DFT results

CuZnBi in Cmcm by r²SCAN+rVV10 => electronic density of states near the Fermi level (within about 0.2 eV) 0.261 states/eV per atom
Rb<sub>2</sub>PtSe<sub>2</sub> in Immm, (100) plane strained biaxially by +2.4% by HSE06 hybrid DFT => atomic volume 31.0 Å3/atom
Sc<sub>4</sub>NiPt<sub>3</sub>Sb<sub>4</sub> in P-43m by r2SCAN meta-GGA => atomic volume 20.8 Å3/atom
LaCaSi<sub>4</sub> in P6/mmm by r²SCAN-L => formation energy from the elements -0.45 eV per atom
YCuSnSeS<sub>2</sub> in Cc by r2SCAN meta-GGA => longitudinal acoustic velocity (polycrystalline average) 3.889 km s⁻¹, aggregate shear-wave velocity V<sub>S</sub> 2.213 km s⁻¹, elastic Debye temperature θ<sub>D</sub> 258.6 K
orthorhombic Bi<sub>2</sub>SiO<sub>5</sub> in Cmc2<sub>1</sub>, uniaxial strain ∥ [100]: -3% by DD-r²SCANH => calculated lowest direct band-gap energy E<sub>dir</sub> 4.606 eV
AgSeO3 in P21/m, on the lattice of AgTeO3 by DFT (PBEsol) => lowest optical phonon frequency at Γ (imaginary shown as negative) -262.1 cm⁻¹
CoSi in Pnma, uniaxial strain ∥ [010]: +1% by GFN1-xTB (tight binding) (remark: doubtful: it relaxed to a cell whose proportions differ from the given one's by over 8%; without LO-TO splitting) => ω<sub>max</sub>(Γ) 408 cm⁻¹ [measured: unstrained CoSi (B20 cubic, P213): highest zone-centre phonon 423.4 cm⁻¹ (single crystal, 40 K, inelastic neutron scattering)]